Simulation summary

According to HSE06@PBE, pyrochlore Cd2Ta2O7 (+3% [110] uniaxial strain) has a calculated minimum vertical band gap of 3.966 eV.
According to DFT (r2SCAN), HfZrSi2O8 (Cm) has a formation energy from the elements of -3.19 eV atom⁻¹.
According to MACE-MPA-0 (machine-learned potential), Sn2HfNbO6 (Fm-3m, no. 225) has an atomic volume of 14.0 Å3/atom.
At the r2SCAN+rVV10 level, In3GaTe2Se2 (P3m1, no. 156) (uniaxial [1-100] strain of -4.5%, laterally clamped) shows a lowest zone-center optical phonon frequency (negative if imaginary) of 16.34 cm-1.
According to PET-MAD-S 1.6 (machine-learned potential), Cs3TiF7 (P4/mbm, no. 127) has an atomic volume of 20.2 Å3/atom. In experiments on it, the volume is 20.60 Å³/atom (diffraction).
According to SevenNet-0 (machine-learned potential), Sc2InAlGaN5 (Cm, no. 8) ((001) biaxial strain, ε = -1.5%) has an atomic volume of 10.9 Å3/atom.
At the DFT-PBE level, Suzuki-type Li6FeCl8 (remark: doubtful) shows a density of states within about 0.4 eV of the Fermi energy of 0.256 states/eV per atom and a spin polarization near the Fermi level of -100 %.
At the DFT (r2SCAN) level, CaIn2 (Fd-3m, no. 227) shows a formation energy from the elements of -0.47 eV atom⁻¹.
At the revPBE level, SiGe (Fm-3m, no. 225) (remark: without LO-TO splitting) shows a highest-frequency Γ mode without LO–TO splitting of 188 cm-1. Measurements on Si0.5Ge0.5 (diamond-type random alloy, Fd-3m) find a highest zone-centre phonon of 490 cm⁻¹ (film, 300 K, Raman scattering).
At the DFT-PBE level, La2ScAlO6 (P4/mmm, no. 123) (at 6 gigapascals) shows a harmonic average of the effective mass of holes over crystal directions of 0.756 m_e.
According to PET-OMat-S (machine-learned potential), HfTiZr2O8 (I-42m) (+1.5% biaxial strain in the (001) plane) has an E(ε) − E(0) of 7.250 meV atom⁻¹ and a direction-averaged in-plane stress σip (positive for tension) of 6.772 GPa.
At the DFT-PBE level, a 2D sheet of Ti2S2SeTe (lattice fixed to that of Zr2S2SeTe) shows an ionization potential (IP) of 5.18 eV.
According to DFT-PBE, Ta2V3CN4 (P3m1, no. 156) ((10-10) biaxial strain, ε = +1.2%) has a lattice parameter c of 13.90 angstrom, a mass density of 9.735 g/cc, a mean nearest-neighbour (NN) spacing of 2.124 angstrom, a shortest bond length from V to its first coordination sphere of 2.085 angstrom, a longest V bond length in the first coordination shell of 2.167 angstrom and a strain along the (10-10) plane normal of -0.600 %.
According to DFT-PBEsol, Ge2Sb2Se5 (Cm) (-0.8% biaxial strain in the (010) plane) has an E(ε) − E(0) of 1.083 meV atom⁻¹ and a direction-averaged in-plane stress σip (positive for tension) of -0.831 GPa.
At the PET-OMat-S (machine-learned potential) level, K2SeBr6 (Fm-3m, no. 225) (-0.5% [110] uniaxial strain) shows an atomic volume of 34.1 Å3/atom. Experiment gives unstrained K2SeBr6 (Fm-3m) a volume of 30.91 Å³/atom (diffraction).
At the DFT-PBE level, L12 TiAl3 (Pm-3m) shows a formation energy from the elements of -0.38 eV atom⁻¹. In the lab, TiAl3 (I4/mmm) shows a formation enthalpy of -142.26 kJ/mol (298 K).